First-principles data

When Ba3Mg3AsN2H3 (space group R3) is calculated with r²SCAN, the computed minimum direct band gap is 1.647 eV.
When Zn7S3SeTe3 (space group R3m) is calculated with LDA, the computed minimum direct band gap is 0.152 eV.
We ran GW (G₀W₀@PBEsol) on TiSiC2 (space group P-4m2) and found that its computed minimum direct band gap is 0.800 eV.
We ran optB88-vdW on alpha-WO3 (space group P4/nmm) and found that its computed minimum direct band gap is 0.571 eV. In experiments on WO3 (P21/c), the smallest direct gap is 3.5 eV (direct optical gap, photoelectrochemical).
When ε-InSe is calculated with Hartree-Fock, the computed minimum direct band gap is 6.885 eV. Experimentally, it has a band gap of 1.31 eV (4 K, near-band-edge photoluminescence peak).
When M-type LuTaO4 (space group C2/c) (uniaxial [001] strain of -1.5%, laterally clamped) is calculated with HISS, the computed minimum direct band gap is 6.703 eV.
We ran evGW@r2SCAN on CsAuICl (space group Cm) and found that its computed minimum direct band gap is 7.272 eV.
We ran HISS on ordered AlP0.5Sb0.5 (space group Cm) and found that its computed minimum direct band gap is 1.751 eV.
We ran HSE on the lithium thallium sulfide LiTlS (space group P3m1) (shear strain of +3.38% between the [0001] and [1-100] directions) and found that its computed minimum direct band gap is 2.595 eV.
When BeCdSi2As4 (space group I-4) (under uniaxial strain of -2.25% in the [001] direction) is calculated with mBJ, the computed minimum direct band gap is 1.767 eV.
When ordered Mg0.2Zn0.8Te0.4Se0.6 (space group P1) is calculated with r²SCAN, the computed minimum direct band gap is 2.036 eV.
When the lanthanum zirconium bismuth oxide LaZrBiO6 (space group P312) (in the LaZrSbO6 lattice) is calculated with HSE, the computed minimum direct band gap is 3.850 eV.